Computed values

WRe3O12 [Pmm2] was studied in DFT (LDA) (remark: doubtful), where its D(E) averaged from about 0.4 eV below to about 0.4 eV above E_F equals 0.327 states/eV per atom.
A sheet of Nb4Te3SSe4 (+0.8% uniaxial strain along a shortest lattice vector) was studied in DFT (LDA) (remark: doubtful), where its work function φ equals 5.18 eV.
tetragonal hafnium vanadium sulfide (HfVS4) [No. 119] (at 5 GPa) was studied in DFT (LDA), where its D(E) averaged from about 0.2 eV below to about 0.2 eV above E_F equals 0.501 states/eV per atom and its maximum site-projected spin moment equals 0.000 Bohr magnetons.
orthorhombic barium zinc bismuth antimonide (Ba2ZnBiSb) [No. 46] was studied in DFT-PBE, where its calculated band gap E_g equals 0.19 eV.
Within PET-MAD-S 1.6 (machine-learned potential), NaSn3 [Pm-3m] is found to have a V/N of 26.1 Å³/atom.
anti-CdCl2-type Cs2O was studied in MS2, where its hole effective mass (harmonic mean over directions) equals 2.613 m_0.
Within DFT-PBE, monoclinic magnesium zinc oxide (Mg5ZnO6) [No. 12] (+2% biaxial strain in the (001) plane, other dimensions held) is found to have a strain energy E_s of 8.114 meV/atom and an average in-plane stress (tensile positive) of 6.752 GPa.
Within DFT-PBEsol, LaTaO4 [P-4m2] (remark: without LO-TO splitting) is found to have a highest phonon wavenumber at q = 0 (without LO–TO splitting) of 649 cm-1. In the lab, LaTaO4 (P21/c) shows a highest zone-centre phonon of 832 cm⁻¹ (polycrystal, 97.5% dense, infrared reflectivity fit).
Within DFT-r2SCAN, w-BN (+3% uniaxial strain along [0001], other dimensions held) is found to have a calculated minimum vertical band gap of 8.108 eV. Measurements on BN (hexagonal (h-BN), P63/mmc) find a smallest direct gap of 6.45 eV (film, doped, 300 K, photocurrent excitation spectroscopy).
Within DFT-PBEsol, Heusler TiFe2Sn [No. 225] (-1.5% biaxial strain in the (001) plane, other dimensions held) is found to have an average nearest-neighbor distance of 2.554 Å, a shortest Sn–neighbor distance in the first coordination shell of 2.554 Å and a maximum distance from Sn to its first-shell neighbors of 2.554 Å.
monoclinic lead lanthanum tantalum oxide (Pb2LaTaO6) [No. 12] was studied in DFT-PBE, where its V/N equals 15.9 Å³/atom.
tetragonal ordered Hf0.25Ti0.75O2 [No. 121] was studied in DFT-PBEsol (remark: without LO-TO splitting), where its highest phonon wavenumber at q = 0 (without LO–TO splitting) equals 789 cm-1.